According to r²SCAN, Ti$_4$SiN$_2$ (Cmcm) has a Ti 3d orbital occupancy per atom of 2.8, a centre of gravity of the occupied Ti 3d states with respect to the Fermi energy of -2.63 eV, a Si 3p orbital occupancy per atom of 3.1, a centre of gravity of the occupied Si 3p states with respect to the Fermi energy of -3.39 eV, a N 2p orbital occupancy per atom of 4.2 and a centre of gravity of the occupied N 2p states with respect to the Fermi energy of -5.33 eV.
At the r2SCAN shifted to the HSE06 gap level, NpCuPb$_2$O$_8$ (C2/m) shows a computed optical absorption onset relative to E$_g$ of 0.08 eV, a lowest photon energy with direct absorption coefficient α$_{dir}$ ≥ 10 μm⁻¹ of 2.27 eV, an α$_{dir}$(589 nm) of 0.00 per μm and an ideal solar cell efficiency η (thickness L = 0.5 μm, direct absorption) of 18.1 %.
At the r²SCAN level, PdAcSbH (P3m1) shows an Ac 6d orbital occupancy per atom of 2.1, an Ac 5f orbital occupancy per atom of 0.4, a centre of gravity of the occupied Ac 5f states with respect to the Fermi energy of -2.78 eV, a Pd 4d orbital occupancy per atom of 9.2, a centre of gravity of the occupied Pd 4d states with respect to the Fermi energy of -3.23 eV and a Sb 5s orbital occupancy per atom of 1.4.
At the r²SCAN level, AlGeF$_5$ (Immm) shows an absolute value of the nuclear quadrupole coupling constant of germanium of 22.1 MHz and a position of the highest-frequency peak in the germanium NQR spectrum of 3.54 MHz.
According to r²SCAN, Zn$_4$PdMg$_5$ (P4/mmm) has a σ$_{abs}$/V for a small spherical nanoparticle in water at λ = 400–700 nm of 10 μm²/μm³ and a σ$_{abs}$/V for a small spherical nanoparticle in water at λ = 700–1350 nm of 1.3 μm²/μm³.
According to r2SCAN+rVV10, Bi$_2$MgLa (P4/nmm) has a nearest-neighbour bond length d(Mg–Bi) of 3.02 angstrom, a nearest-neighbour Bi–Bi distance of 3.25 angstrom and a nearest-neighbour bond length d(La–Bi) of 3.39 angstrom.
According to r2SCAN+rVV10 shifted to the HSE06 gap, CaRaCl$_4$ (P2/c) has a 589 nm refractive index for polarization 31° off the c-axis of 1.70, an index of refraction for b-polarized light (589 nm) of 1.71 and a principal refractive index at 589 nm (40° from a) of 1.72.
At the r2SCAN+rVV10 level, Bi$_3$Ba$_6$As (P2$_1$/c) shows a CBM effective mass of 0.20 m_e.
At the r²SCAN level, InCu$_2$Pd$_9$ (P4/mmm) shows a L* of 85, an a* (CIELAB colour) of 0.00, a yellowness (b*) of 4 and a chroma C* of 4.
According to r²SCAN, Sn$_4$Sc$_3$Ca$_2$ (P2$_1$/c) has a G of 38.6 GPa, a modulus of elasticity of 95.3 GPa, a Poisson coefficient of 0.23, a density of 4.88 g/cc, a bulk modulus of elasticity of 59.8 GPa and an elastic anisotropy (universal index) of 0.15.
According to r2SCAN+U, orthorhombic LiVO$_5$P has a mean combined spin moment of each V atom and the polarization it induces of 1 Bohr magnetons.
According to r2SCAN shifted to the HSE06 gap, rhombohedral thallium zinc technetium fluoride (Tl2Zn3TcF12) (R-3m, No. 166) has a zero-frequency electronic refractive index of 1.60, an ε$_∞$ of 2.57, a n at 589 nm of 1.62, a birefringence Δn at long wavelengths of 0.011, a birefringence at a wavelength of 589 nm of 0.013 and a ν$_d$ of 47.
According to r2SCAN+rVV10, NbCs$_2$SBr$_5$ (I4mm) has a density-of-states mass of conduction electrons of 2.4 m_e, a conduction-band effective DOS at room temperature of 9.2e+19 cm^-3, an E$_{CB2}$ − E$_{CB1}$ of 0.70 eV, a hole effective mass of 1.9 m_e, a valence-band density-of-states effective mass of 4.0 m_e and a N$_V$ (300 K) of 2e+20 cm^-3.
According to r²SCAN, InNi$_3$ (Pm$\bar{3}$m) (remark: metallic, and in good metals electrons carry most of the heat) has a κ$_e$ at room temperature (Wiedemann–Franz, PBEsol) of 67 W/m-K, a ratio of bulk modulus to shear modulus of 2.25, a longitudinal sound velocity of 5.37 km s⁻¹, a transverse acoustic velocity of 2.84 km s⁻¹, a Debye velocity of 3.17 km s⁻¹, a θ$_D$ of 405 K and a lower limit of lattice thermal conductivity of 1.1 W/m-K. Experimentally, InNi3 (P63/mmc) has a Debye temperature of 297 K (single crystal, calorimetric, low-temperature specific heat).
At the r²SCAN level, Cu$_4$Pd$_2$Ca$_2$P$_5$ (I4/mmm) shows a K$_0$ of 114 GPa.
At the r2SCAN+rVV10 level, UCa$_2$Cs$_2$S$_6$ (C2/m) shows a formation enthalpy of -1.8 eV/atom.